We ran MACE-MPA-0 (machine-learned potential) on monoclinic MgCdZn4Te6 [#8] and found that its formation enthalpy is -0.6 eV atom⁻¹. When monoclinic C4H4N8 [#14] (1 GPa) is calculated with HSE06+D3, the calculated bandgap energy is 3.5 eV. When orthorhombic NiRuCu3 [#44] is calculated with DFT-r2SCAN, the formation enthalpy is 0.1 eV atom⁻¹. We ran DFT-r2SCAN on hexagonal RhGa2Al6 [#189] and found that its V/N is 16 Å^3/atom. When Co3Pd [P-6m2] (spins ferromagnetic) is calculated with DFT-HSE06 (remark: doubtful: it includes the strain energy of another functional's geometry), the formation enthalpy is -0.1 eV atom⁻¹. When rhombohedral HgZn4As3 [#166] (in the NaZn4As3 lattice) is calculated with DFT-PBEsol, the average distance from each atom to its closest neighbor is 2.561 Å and the average distance from the Hg site to its 6 nearest neighbors is 3.025 Å. When Bi2Te3-type In2Te3 [R-3m] is calculated with r²SCAN+D3(BJ), the formation enthalpy is -0.4 eV atom⁻¹. Experimentally, In2Te3 (F-43m) has a formation enthalpy of -191.6 kJ/mol (298.15 K). We ran DFT-PBEsol on hexagonal SrRuO3 [#186] (15 GPa) and found that its mean density of states in a window of roughly ±0.2 eV centred on EF is 0.660 states/eV per atom. When tetragonal Y2Ni3MnGe4 [#115] is calculated with MS-PBEl (remark: doubtful: it includes the strain energy of another functional's geometry), the formation enthalpy is -0.7 eV atom⁻¹. When tetragonal Sr2Pd4As3Pb [#115] (under biaxial strain of -2.25% in the (110) plane) is calculated with DFT-r2SCAN (remark: doubtful), the strain energy per atom is 7.430 meV per atom. When trigonal Rb2LiCrH6 [#164] is calculated with mTASK, the largest local magnetic moment (spin contribution) is 3.292 μ_B. When hexagonal CaAl2P2 [#194] is calculated with MGGAC, the hole conductivity effective mass (directional harmonic mean) is 0.299 m_0. We ran DFT-PBEsol on tetragonal CrCo4Ga3 [#123] and found that its magnetic moment is 0.4 Bohr magnetons per atom. In experiments on CoCr0.25Ga0.75 (alloy), the saturation moment per atom is 0.35 μB (0 K, quenched, bulk magnetic measurements). When SrHOI [C2/m] is calculated with DFT-PBEsol, the total (electronic + ionic) dielectric constant is 8. When trigonal CoNiV2Sb4 [#164] (under biaxial strain of -0.75% in the (0001) plane) is calculated with DFT-r2SCAN, the out-of-plane strain normal to (0001) is 0.785 %. When tetragonal RbAuF4 [#123] is calculated with r²SCAN+D3(BJ), the mean density of states in a window of roughly ±0.2 eV centred on EF is 0.154 states/eV per atom. When InAl2AsSb2 [Cm] is calculated with DFT-HSE06, the calculated Eg^dir is 1.189 eV. When trigonal Nb2TiTaC4 [#156] is calculated with DFT-r2SCAN, the formation enthalpy is -0.3 eV atom⁻¹. When orthorhombic AgCuHgSnSe4 [#40] is calculated with DFT (LDA), the mean density of states in a window of roughly ±0.4 eV centred on EF is 0.334 states/eV per atom and the total-energy difference E − E(ordered I-4) is 43.33 meV per atom. When MgPd5Sn [P4/mmm] is calculated with DFT-HSE06, the mean density of states in a window of roughly ±0.2 eV centred on EF is 0.365 states/eV per atom. When orthorhombic Nb2Ru3IrCo2 [#25] (10 GPa) is calculated with DFT-r2SCAN, the mean density of states in a window of roughly ±0.2 eV centred on EF is 0.877 states/eV per atom. When tetragonal Ti3Fe2Pd [#123] (under biaxial strain of +2% in the (001) plane) is calculated with DFT-r2SCAN, the out-of-plane strain normal to (001) is -2.146 %. We ran rVV10 on triclinic C16H4Cl4N4 [#2] (1 GPa) and found that its V/N is 12 Å^3/atom. As measured, C16H4Cl4N4 (P-1) at ambient pressure has a volume of 12.89 Å³/atom (296 K, diffraction). We ran DFT-PBEsol on CoGa3 [P42/mnm] and found that its C33 is 158.8 GPa, its C44 is 82.67 GPa, its Poisson's ratio νH in the Hill approximation is 0.238, its longitudinal acoustic velocity (polycrystalline average) is 5.384 km/s, its polycrystalline transverse sound velocity is 3.158 km/s and its Debye temperature derived from elastic moduli is 421.5 K.